In experiments on unstrained Cr1 N1 (Fm-3m), the volume is 8.92 Å³/atom (diffraction). Within GGA-PBE, Cr1 N1 (space group P-6m2) (ε_biax = +2.4% in the (11-20) plane) is found to have a cell volume per atom of 8 Å³/atom.
Ta2NbCrN4 (space group P3m1) was studied in GGA-PBE (remark: doubtful), where its cell volume per atom equals 12 Å³/atom.
Within PET-OMat-S+D3(BJ) (machine-learned potential), AgLiTa2O6 (space group Cmmm) (at 3 GPa) is found to have a cell volume per atom of 12 Å³/atom.
Experimentally, HGaO2 (Pnma) has a volume of 8.21 Å³/atom (303 K, diffraction). β-HGaO2 was studied in r²SCAN, where its cell volume per atom equals 8 Å³/atom.
Co1 Pd1 Ru1 Si6 (space group I4mm) was studied in GGA-PBEsol, where its cell volume per atom equals 14 Å³/atom.
Bi5 Sb1 Se4 Te5 (space group Cm) was studied in GFN1-xTB (tight binding), where its cell volume per atom equals 28 Å³/atom.
Within GGA-PBE, C2 Si1 Sn1 (space group P3m1) (ε_biax = -2.4% in the (0001) plane) is found to have a cell volume per atom of 13 Å³/atom.
Within GFN1-xTB (tight binding), Ta1 W7 (space group P-4m2) is found to have a cell volume per atom of 17 Å³/atom.
Experiment gives LiF (Fm-3m) at ambient pressure a volume of 8.17 Å³/atom (diffraction). Within GGA-PBE, LiF (space group Fm-3m) (at 2.5 GPa) is found to have a cell volume per atom of 8 Å³/atom.
Experiment gives CaNiSi2O6 (C2/c) a volume of 10.88 Å³/atom (diffraction). Within MACE-MPA-0 (machine-learned potential), CaNiSi2O6 clinopyroxene is found to have a cell volume per atom of 11 Å³/atom.
InAl7N8 (space group P4/mmm) was studied in GGA-PBEsol, where its cell volume per atom equals 9 Å³/atom.
In experiments on O2 Ti1 (P42/mnm), the volume is 10.41 Å³/atom (diffraction). Within PET-MAD-S 1.6+D3(BJ) (machine-learned potential), O2 Ti1 (space group C2221) is found to have a cell volume per atom of 24 Å³/atom.
Within rev-vdW-DF2, WMoS4 (space group P-6m2) (at 0.5 GPa) is found to have a cell volume per atom of 18 Å³/atom.
When AlCu (C2/m) is measured, the volume is 14.03 Å³/atom (diffraction). Within r²SCAN, η2-AlCu (space group C2/m) (initial space group C2/m) is found to have a cell volume per atom of 14 Å³/atom.
Ta2V2C3Si (space group R3m) was studied in PET-OMAD-S (machine-learned potential), where its cell volume per atom equals 11 Å³/atom.
Au1 Na1 Se1 (space group P63/mmc) was studied in PET-MAD-S 1.6 (machine-learned potential), where its cell volume per atom equals 23 Å³/atom.